Computed values

DFT (r2SCAN) predicts that BaIrO2 in Cmcm has a calculated band gap of 0.0 eV.
r2SCAN+rVV10 predicts that CrB-type NbB in Cmcm has a calculated band gap of 0.0 eV. Experiment gives it a band gap of 0 eV (a metal, no gap).
hybrid DFT (HSE06) predicts that GeMgO6Te in P-31c has a calculated band gap of 4.7 eV.
DD-r2SCANH with spin-orbit coupling predicts that Bi4CaO8 in P-1 has a calculated band gap of 2.2 eV.
hybrid DFT (HSE06) predicts that Bi2GeS4 in R-3m has a calculated band gap of 1.2 eV.
r2SCAN+rVV10 predicts that Al2GeTe in I-42d has a calculated band gap of 1.3 eV.
hybrid DFT (HSE06) gives AuSO4 in Pbca a calculated band gap of 3.1 eV.
hybrid DFT (HSE06) gives As2SrZn2 in Pnma a calculated band gap of 1.1 eV.
HSEsol gives BaMg7Cd16Se16S8 in Pm a calculated band gap of 2.3 eV.
r2SCAN+rVV10 gives CdGa2Cl8 in Pc a calculated band gap of 4.3 eV.
hybrid DFT (HSE06) gives FSY in Cmcm a calculated band gap of 4.1 eV.
hybrid DFT (HSE06) gives Sc4SbS3 in P63/mmc a calculated band gap of 0.0 eV.
r2SCAN+rVV10 predicts that BiSc2Te in P-6m2 has a calculated band gap of 0.0 eV.
hybrid DFT (HSE06) gives Cs2MgBr4 in I4/mmm a calculated band gap of 5.0 eV.
DFT (r2SCAN) predicts that Br3CdRb in Pnma has a calculated band gap of 3.5 eV.
r2SCAN0 predicts that LaO24Sr8Zr7 in P-1 has a calculated band gap of 0.0 eV.
GW (G0W0@r2SCAN) predicts that In2P4SnZn in I-42m (start: r²SCAN) has a calculated band gap of 1.5 eV.
DD-r2SCANH with spin-orbit coupling gives wurtzite AsGa a calculated band gap of 1.4 eV. Measurements on AsGa (F-43m) find a band gap of 1.42 eV (300 K, bulk).
hybrid DFT (HSE06) predicts that HfLi2Se3 in C2/m has a calculated band gap of 2.0 eV.
hybrid DFT (HSE06) gives DyBiTe in P4/nmm (remark: 4f levels left out) a calculated band gap of 0.0 eV.
hybrid DFT (HSE06) predicts that CsSbTe2 in R-3m has a calculated band gap of 1.2 eV.
hybrid DFT (HSE06) gives AlS in R3m a calculated band gap of 2.4 eV.
DFT (r2SCAN) gives CaAu2P4 in Fddd a calculated band gap of 0.0 eV.
hybrid DFT (HSE06) predicts that MgIn2Ge3Te2 in C2 has a calculated band gap of 0.8 eV.